LDA predicts that tetragonal InYN2 [I41/amd, #141] has a V/N of 13 Å³/atom.

GGA-PBEsol gives trigonal Ga2AgLiO4 [P3m1, #156] (-1.2% uniaxial strain along [0001]) a V/N of 12 Å³/atom.

When unstrained NiSb (P63/mmc) is measured, the volume is 17.28 Å³/atom (diffraction). MACE-MPA-0 (machine-learned potential) predicts that breithauptite (NiSb) [P63/mmc] (-1% uniaxial strain along [0001]) has a V/N of 18 Å³/atom.

PBE+D3(BJ) gives trigonal ordered In0.5Al0.5N [P3m1, #156] (-2% biaxial strain in the (0001) plane) a V/N of 13 Å³/atom.